DFT results

[r2SCAN] UIrAl (space group P-62m): magnetic moment = 0.68 μB per atom [lab value: saturation moment per atom = 0.32 μB (magnetization)]
[rev-vdW-DF2] ordered PtSe1.8Te0.2 (space group #8), -2.4% uniaxial deformation along [001]: cell volume per atom = 20.9 Å³ per atom
[HISS] Co4NiSi5 (cobalt nickel silicide) (space group #83): electronic DOS in a window of about ±0.2 eV centered on the Fermi energy = 0.130 states/eV per atom, spin polarization near EF = -14.44 %, maximum site-projected spin moment = 0.810 Bohr magnetons
[PET-OMAD-S (machine-learned potential)] Ca-Pd-Ag-Ga compound Ca2Pd3AgGa4 (space group #115): cell volume per atom = 18.8 Å³ per atom
[LDA] Mn-Pt-Cu compound MnPtCu2 (space group #123), at a pressure of 5 GPa: orbital moment of the most magnetic element = 0.020 Bohr magnetons
[PBEsol+DMFT] MnFe7 (space group Im-3m): largest long-lived d-shell local moment in the paramagnetic state = 2.115 Bohr magnetons, highest instantaneous on-site magnetic moment of the d electrons = 2.783 Bohr magnetons
[SevenNet-l3i5 (machine-learned potential)] Nb3CrN3 (niobium chromium nitride) (space group #71): lowest zone-center optical phonon frequency (negative if imaginary) = -249.0 cm⁻¹
[EAM (force field)] Zr-Pd-Pt compound Zr10PdPt (space group #12): cell volume per atom = 22.1 Å³ per atom
[AM05] Fe-Pt-Pd-Ni compound FePtPdNi (space group #25): electronic DOS in a window of about ±0.4 eV centered on the Fermi energy = 0.966 states/eV per atom, spin polarization near EF = -55.51 %, maximum site-projected spin moment = 3.116 Bohr magnetons
[PBEsol] ZrRu2Sn (space group Fm-3m): electronic DOS in a window of about ±0.2 eV centered on the Fermi energy = 0.114 states/eV per atom
[rev-vdW-DF2] Pt-Al-In compound PtAlIn (space group #129), +2.25% uniaxial deformation along [100] (remark: doubtful): E(ε) − E(0) = 3.010 meV atom⁻¹
[PET-OMat-S (machine-learned potential)] Sr4PdCuZn2 (space group P-6): shear modulus (VRH average) = 15.71 GPa, VRH Young's modulus = 39.02 GPa, maximum zone-centre phonon frequency ω_max of the modelled cell = 190.4 cm⁻¹, ΔE vs. P-6m2 order = -4.991 meV atom⁻¹, ν (Hill average) = 0.242, longitudinal sound velocity vl (polycrystalline) = 3.413 km s⁻¹
[rev-vdW-DF2] AlGaPbBr6 (aluminum gallium lead bromide) (space group #146), +1% uniaxial deformation along [11-20]: average electron effective mass = 0.46 m_e
[WC] L10-ordered PdFe (remark: not the ground state): electronic DOS in a window of about ±0.4 eV centered on the Fermi energy = 1.237 states/eV per atom, maximum site-projected spin moment = 2.849 Bohr magnetons [lab value: ordered moment = 3.01 μB (for Fe, extrapolated from room temperature to 0 K, by neutron diffraction)]
[WC] Ca2CuO3 (space group Immm), at 5 GPa: electronic DOS in a window of about ±0.2 eV centered on the Fermi energy = 0.115 states/eV per atom
[PET-OMat-S (machine-learned potential)] FeCo2Rh (space group I4/mmm): lowest zone-center optical phonon frequency (negative if imaginary) = 157.7 cm⁻¹